When Ge2 Mo1 Sn1 (space group Pmc21) (lattice parameters set to SnPbGe2 values) is calculated with hybrid DFT (HSE06), the computed band gap is 0.00 eV.
We ran WC on Ge2 Hf1 Si2 W1 (space group P4mm) (lattice parameters set to NbWGe2Si2 values) and found that its computed band gap is 0.00 eV.
When ordered AuBr1.5Cl0.5 (space group Pm) (at a pressure of 8 GPa) is calculated with HISS (remark: doubtful: the run may have ended in a false, metastable or unconverged electronic or spin state), the computed band gap is 0.00 eV.
We ran GW (G₀W₀@r²SCAN) on Cl4 Ga3 O4 Tl1 (space group Fmm2) and found that its computed band gap is 4.12 eV.
We ran HSE06+D3(BJ) on Br6 F3 Lu2 Y1 (space group C2/m) ([001] axis strained uniaxially by -0.5%) and found that its computed band gap is 4.85 eV.
We ran HISS on C1 Mg1 N2 (space group P63/mmc) ([1-100]–[0001] shear strain: +6.75%) and found that its computed band gap is 5.69 eV.
When Ba2 H1 N1 (space group R3m) is calculated with hybrid DFT (HSE06), the computed band gap is 2.35 eV.
We ran hybrid DFT (HSE06) on ordered ZnS0.5Te0.5 (space group I-42d) and found that its computed band gap is 2.42 eV. Measurements on ZnS0.5Te0.5 (alloy) find a band gap of 2.36 eV.
We ran RS-DDH on K1 Lu1 Se2 (space group P-3m1) ((10-10) in-plane biaxial strain of -2%) and found that its computed band gap is 3.19 eV.
When Nb2Ni (space group I4/mcm) (+1.6% biaxial strain in the (100) plane) is calculated with WC, the computed band gap is 0.00 eV.
We ran HSE12 on Se1 Zr1 (space group Pnma) (lattice parameters set to TiSe values) and found that its computed band gap is 0.00 eV.
We ran DFT (LDA) on Be4 Cd1 S2 Se3 (space group Imm2) (+3% axial strain along [010] at fixed cross-section) and found that its computed band gap is 1.89 eV.
When C1 N4 Ta4 V1 (space group P3m1) is calculated with hybrid DFT (HSE06), the computed band gap is 0.00 eV.
When Co1 Pt3 Si8 (space group Pm-3m) is calculated with MS-B86bl, the computed band gap is 0.00 eV.
When Be3 Se4 Zn1 (space group P-43m) (at a pressure of 7.5 GPa) is calculated with DFT (LDA), the computed band gap is 2.58 eV.
We ran DFT (PBEsol) on Mg2 Mn2 Se1 Te3 (space group P-4m2) (lattice parameters set to Mg2Zn2SeTe3 values) and found that its computed band gap is 0.00 eV.
We ran hybrid DFT (HSE06) on Ba2 Mn2 O8 Sr1 (space group R-3m) ((0001) in-plane biaxial strain of +1.5%) and found that its computed band gap is 3.40 eV.
We ran HSE06+D3 on As2 F2 O6 Zr1 (space group P-3m1) (at a pressure of 2 GPa) and found that its computed band gap is 5.79 eV.
We ran hybrid DFT (HSE06) on Ga1 La1 Si1 Y1 (space group F-43m) and found that its computed band gap is 0.00 eV.
When MnZnSe2 (space group P-4m2) is calculated with B1WC, the computed band gap is 2.51 eV.
We ran DFT (r2SCAN) on ZrMo2O8 (space group C2/c) (-2.25% uniaxial strain along [001]) and found that its computed band gap is 3.31 eV.
When K5 P1 S1 (space group P4/mmm) is calculated with evGW@r²SCAN, the computed band gap is 1.94 eV.
When Ag1 Cu1 Zn2 (space group P63/mmc) (lattice parameters set to MgCuZn2 values) is calculated with hybrid DFT (HSE06), the computed band gap is 0.00 eV.
When Fe3 Ge2 Mo3 (space group R32) is calculated with hybrid DFT (HSE06), the computed band gap is 0.00 eV.
We ran hybrid DFT (HSE06) on ordered Cd0.5Zn0.5Se (space group Pmc21) and found that its computed band gap is 1.82 eV. When Cd0.5Zn0.5Se (alloy, F-43m) is measured, the band gap is 2.1 eV (experimental value quoted from Adachi's 2009 compilation).
When Y2HfZrN2O4 (space group C2) is calculated with DD-RSH-CAM+SOC, the computed band gap is 4.27 eV.
We ran rMS-RPBEl on Cu1 Ir1 Ti1 Zn1 (space group F-43m) and found that its computed band gap is 0.00 eV.
When GeTi3C3Sn (space group Amm2) is calculated with HISS, the computed band gap is 0.00 eV.
When ErCoZn (space group Imma) is calculated with hybrid DFT (HSE06), the computed band gap is 0.00 eV.
We ran hybrid DFT (HSE06) on P1 S1 Sc1 (space group P4/nmm) and found that its computed band gap is 0.00 eV.
We ran TM on ordered Sn0.25Si0.25Ge0.5 (space group R3m) and found that its computed band gap is 0.00 eV.
We ran DD-r²SCANH on As1 Br4 Fr2 I1 (space group I4mm) and found that its computed band gap is 4.36 eV.